crystal & space group & case & functional & remark & result & experiment \\
\hline
trigonal CoCuSnBi & P3m1, No. 156 & - & PBEsol & - & lowest optical phonon at the zone centre (negative if imaginary) 115.4 cm⁻¹ & - \\
monoclinic Sc$_2$RhGeSi & C2/m, No. 12 & neutral point defect Va$_{Ge}$, relative to the pure elements, supercell of 30 atoms & HSE06 & doubtful: it includes the strain energy of another functional's geometry & defect formation energy 3.19 eV & - \\
orthorhombic RbAuSe & Cmcm, No. 63 & - & HSE06 & - & volume 34.5 Å³ per atom & volume 31.76 Å³/atom (diffraction) \\
Zr2ZnGa & Fmmm & - & SOGGA & - & density of states within about 0.4 eV of the Fermi level 0.678 states/eV per atom & - \\